Simulation summary

* Mg$_3$CdTe$_4$ (space group #215), +1.12% [001]/[110] shear strain: DFT-PBE mean nearest-neighbour (NN) spacing 2.820 Å, minimum first-shell distance around Cd 2.865 Å, maximum distance from Cd to its first-shell neighbors 2.871 Å
* VOSe (space group #65): DFT-PBEsol E$_{form}$ -1.44 eV per atom
* Cu$_6$MnO$_4$ (space group #137): PBE+U volume per atom 12.6 Å3/atom
* TiSSe, sheet, +2% biaxial strain in its plane: PET-OMat-S (machine-learned potential) lowest zone-centre optic mode frequency (negative when imaginary) 46.37 cm⁻¹
* CsGeClI$_2$ (space group #47): DFT-PBE E$_{form}$ -1.04 eV per atom
* NiSbTe$_4$ (space group #10): PBE+D3(BJ) minimum first-shell distance around Sb 3.011 Å, maximum distance from Sb to its first-shell neighbors 3.014 Å
* rocksalt BaS (space group #225): DFT (LDA) theoretical electronic band gap 1.90 eV; vs lab value: band gap 3.78 eV (rock salt, indirect)
* Nd$_2$SbO$_2$ (space group #139), (110) biaxial strain, ε = -2%: DFT-PBE (remark: doubtful: the cell may not be fully relaxed) average in-plane stress (tensile positive) -2.238 GPa
* MnFe$_2$Ni$_3$ (space group #47), (100) biaxial strain, ε = +0.75%: DFT-PBEsol cell parameter a 2.443 Å, b 3.574 Å, unit cell dimension c 7.429 Å, density 8.776 g/cm³, mean nearest-neighbour (NN) spacing 2.443 Å, minimum first-shell distance around Mn 2.443 Å
* SnSiGe2 (space group I-42d), -1.5% biaxial strain in the (001) plane: DFT-PBE electron effective mass 0.12 m_0
* Ge4S3Se5 (space group C2), +1% biaxial strain in the (001) plane: optB88-vdW volume per atom 26.9 Å3/atom
* W2MoO9 (space group Cmmm): HSE06@PBE theoretical smallest direct gap 2.577 eV
* Sc3InN4 (space group C2/m), +1.6% biaxial strain in the (100) plane: DFT-PBE cell parameter a 10.61 Å, b 3.291 Å, unit cell dimension c 5.681 Å, density 5.197 g/cm³, mean nearest-neighbour (NN) spacing 2.260 Å, minimum first-shell distance around In 2.355 Å
* CaHgOS (space group #186): DFT (r2SCAN) m$_h$* (harmonic average over directions) 0.479 m_0
* ZrCl (space group #186): DFT (r2SCAN) density of states at the Fermi energy 1.331 states/eV per atom, average electron speed at the Fermi level 2.782 10⁵ m/s
* 1T-HfS2 (space group P-3m1): PBE+D3(BJ) density 6.204 g/cm³, mean nearest-neighbour (NN) spacing 2.541 Å, cell parameter a 3.606 Å, unit cell dimension c 5.767 Å, ⟨d⟩ from the Hf site to its 6 NNs 2.541 Å; vs lab value: density 6.03 g/cm³ (hexagonal, theoretical density), a = 3.64, c = 5.84 Å (hexagonal)
* YSc$_2$Ga$_2$N$_5$ (space group #44), uniaxial [001] strain of +0.8%: DFT (r2SCAN) m$_h$* (harmonic average over directions) 0.451 m_0, strain energy 0.694 meV/atom, tension-positive uniaxial stress 2.320 GPa
* MnCoAl$_2$ (space group #123), (110) biaxial strain, ε = +2.4%: DFT-PBEsol density of states N(E) averaged over approximately E$_F$ ± 0.2 eV 0.719 states/eV per atom, average electron speed at the Fermi level 2.696 10⁵ m/s, electron spin polarization in an energy window around E$_F$ -68.60 %, highest spin magnetic moment among all atomic sites 1.667 Bohr magnetons, strain energy 11.17 meV/atom, average in-plane stress (tensile positive) 5.577 GPa
* NaSb (space group #14), (100) biaxial strain, ε = -2.4%: PET-MAD-S 1.6+D3(BJ) (machine-learned potential) volume per atom 27.4 Å3/atom; vs lab value: unstrained NaSb (P21/c): volume 29.80 Å³/atom (diffraction)
* Ge$_3$Si (space group #156), +4.5% [0001]/[11$\bar{2}$0] shear strain: GFN1-xTB (tight binding) strain energy 4.173 meV/atom, tangential stress 1.255 GPa
* InGa3Se4 (space group P3m1): DFT (LDA) (remark: doubtful: it includes the strain energy of another functional's geometry) E$_{form}$ -0.50 eV per atom
* NiMn$_2$Se$_4$ (space group #227): DFT (LDA) (remark: doubtful: it includes the strain energy of another functional's geometry) E$_{form}$ -0.29 eV per atom
* cementite (Fe3C) (space group Pnma), -2% uniaxial strain along [001]: DFT-PBE cell parameter a 5.077 Å, b 6.797 Å, unit cell dimension c 4.412 Å, density 7.832 g/cm³, mean nearest-neighbour (NN) spacing 1.977 Å, minimum first-shell distance around C 1.963 Å; vs lab value: Fe3C (Pnma): a = 5.084, b = 6.742, c = 4.514 Å (120 K, diffraction, on the paper's own axes); unstrained Fe3C (cementite, Pnma): density 7.66 g/cm³ (specific gravity, phase in cast iron)
* NaAlGe (space group #216): MACE-MPA-0 (machine-learned potential) lowest zone-centre optic mode frequency (negative when imaginary) 229.6 cm⁻¹